DFT results

## La<sub>3</sub>TaSe<sub>7</sub> in Cmcm, orthorhombic
r2SCAN results
hole mass (harmonic mean over directions): 0.344 m_e

## HfTa<sub>5</sub>Si<sub>4</sub> in P4/m, tetragonal
r2SCAN results
density: 12.46 g/cm³
mean distance to the nearest neighbour: 2.544 Å
lattice constant a: 6.759 Å
lattice constant c: 3.487 Å
mean distance from the Hf site to its 4 nearest neighbours: 2.676 Å

## Al<sub>3</sub>Sb<sub>2</sub>As in Cmcm, orthorhombic, uniaxial [001] strain of +2.4%
PET-MAD-S 1.6 (machine-learned potential) results
energy relative to the unstrained cell: 2.606 meV/atom
uniaxial stress, positive in tension: 1.633 GPa

## C<sub>4</sub>HN<sub>5</sub> in P2<sub>1</sub>/c, monoclinic, biaxial ε<sub>∥</sub> = +0.8%, (010) plane
r²SCAN+rVV10 results
computed smallest direct gap: 4.216 eV

## RuCu<sub>2</sub> in Cmcm, orthorhombic
PBEsol results
remark: without LO-TO splitting
highest zone-center phonon frequency: 257 cm⁻¹

## MoCo<sub>2</sub>CuAl<sub>4</sub> in R-3m, rhombohedral
PBEsol results
formation energy: -0.3 eV per atom

## Co<sub>2</sub>In<sub>3</sub> in P-3m1, trigonal
r2SCAN results
remark: doubtful
bulk modulus: 96 GPa

## chalcopyrite copper gallium telluride in I-42d, tetragonal, uniaxially strained by +3% along [100], zero transverse strain
LDA results
remark: doubtful: the gap is so narrow that the bands may be inverted
hole mass (harmonic mean over directions): 0.070 m_e
lab value: CuGaTe2 (I-42d): hole mass = 0.65 m_e (powder, doped, 300 K, density-of-states mass from measured Seebeck and Hall data)

## VFe2 in Fd-3m
PBEsol results
remark: doubtful
net magnetic moment: 0.3 μB per atom

## B1 aluminum nitride, uniaxially strained by +1.5% along [001], zero transverse strain
HSE06 results
mean distance to the nearest neighbour: 2.015 Å
shortest distance from Al to its first shell of neighbours: 2.015 Å
longest distance from Al to its first shell of neighbours: 2.046 Å

## TiMo<sub>3</sub>S<sub>6</sub>Te<sub>2</sub> in P3m1, trigonal, biaxial ε<sub>∥</sub> = -0.8%, (0001) plane
r²SCAN+D3(BJ) results
strain normal to the (0001) plane: 0.354 %

## CaFeNiSi2 in I-4m2, -3% biaxial strain in the (001) plane
MACE-MPA-0 (machine-learned potential) results
volume: 15 Å³ per atom

## Rb3FeO4 in I4/mmm
PBEsol results
largest spin moment on one atom: 2.893 μB

## Ni<sub>4</sub>CoAl<sub>5</sub> in P4/mmm, tetragonal
PET-OMat-S (machine-learned potential) results
formation energy: -0.6 eV per atom

## HfWO<sub>5</sub> in C2/m, monoclinic, uniaxial [001] strain of -0.5%
PBEsol results
computed smallest direct gap: 2.036 eV

## Rb<sub>2</sub>CdTiO<sub>4</sub> in I-4, tetragonal
LDA results
computed smallest direct gap: 3.319 eV

## Sc5PSe4 in I4/m
r2SCAN results
volume: 20 Å³ per atom

## Nb3MoC4 in I4/mmm
r2SCAN results
elastic constant C33: 676.9 GPa
elastic constant C44: 168.7 GPa
Poisson's ratio (Hill average): 0.238
longitudinal speed of sound in a polycrystal: 8.614 km/s
transverse speed of sound in a polycrystal: 5.053 km/s
elastic Debye temperature: 749.5 K

## orthorhombic Ag<sub>3</sub>Sn
HSE06 results
density of states within about 0.2 eV of the Fermi level: 0.204 states/eV per atom

## CdMg<sub>3</sub>S<sub>3</sub>Se in Amm2, orthorhombic
PET-MAD-S 1.6 (machine-learned potential) results
lowest optical phonon at the zone centre (negative if imaginary): 52.71 cm⁻¹

## AgCu<sub>2</sub>F<sub>4</sub> in P-42m, tetragonal, under 1 GPa pressure
r2SCAN results
volume: 16 Å³ per atom

## SrLi<sub>2</sub>Ni in Cmcm, orthorhombic
HSE06 results
bulk modulus: 25 GPa

## Fe<sub>3</sub>Pt in Pm-3n, cubic, all spins aligned parallel
r2SCAN results
density of states within about 0.2 eV of the Fermi level: 0.546 states/eV per atom
spin polarisation near the Fermi level: -52.59 %
largest spin moment on one atom: 3.049 μB
lab value: Fe3Pt (ordered fcc, Pm-3m): ordered moment = 2.7 μB (for Fe)

## Li<sub>2</sub>AlGaSe<sub>2</sub>Te<sub>2</sub> in P1, triclinic
PET-OMAD-S (machine-learned potential) results
volume: 26 Å³ per atom